DFT results

Co3Ni4 (I4/mmm), at 2 GPa by PBEsol -> magnetic moment 1.0 Bohr magnetons per atom
VOCl2 (C2/m, #12) by rev-vdW-DF2 (remark: doubtful: it relaxed to a cell whose proportions differ from the given one's by over 8%) -> magnetic moment 0.2 Bohr magnetons per atom
Pd9NiAg2 (P4/mmm, #123), under biaxial strain of -3% in the (001) plane by WC (remark: doubtful: the k-mesh, or the interpolation on it, may be too coarse) -> magnetic moment 0.1 Bohr magnetons per atom
Ti4CoCu8Al3 (P4/mmm, #123), external pressure of 8 GPa by r²SCAN+rVV10 -> magnetic moment 0.3 Bohr magnetons per atom
MnCo3Pt2Ni2 (P-4m2, #115) by MS-B86bl -> magnetic moment 1.4 Bohr magnetons per atom
GdSiO (C2/m, #12) by HISS -> magnetic moment 0.0 Bohr magnetons per atom
Co4Ni3Cu (P2/m, #10) by r2SCAN -> magnetic moment 1.2 Bohr magnetons per atom
full-Heusler MnCo2Sn by PBEsol -> magnetic moment 1.3 Bohr magnetons per atom; vs observed: saturation moment per atom = 1.235 μB (powder, 5 K, SQUID)
VF4 (P21/c, #14), ferromagnetic (001) sheets with alternating magnetization by r²SCAN+D3(BJ) -> magnetic moment 0.0 Bohr magnetons per atom
Fe7Ni2 (P-31m, #162) by v2-sregTM -> magnetic moment 2.2 Bohr magnetons per atom
GdKS2 (R-3m) by HSE06 -> magnetic moment 1.8 Bohr magnetons per atom
EuCu4Sn2 (I4/mcm) by r2SCAN -> magnetic moment 1.0 Bohr magnetons per atom
MnFe8Ni3 (Pmmm, #47), external pressure of 10 GPa by r2SCAN -> magnetic moment 2.3 Bohr magnetons per atom
MnZn (P4/mmm, #123) by PBEsol -> magnetic moment 1.4 Bohr magnetons per atom
TiMoCu4Ag2 (P-4m2, #115) by HISS -> magnetic moment 0.8 Bohr magnetons per atom
C18H19F2FeN6O3S2 (Cc) by LDA+U -> magnetic moment 0.1 Bohr magnetons per atom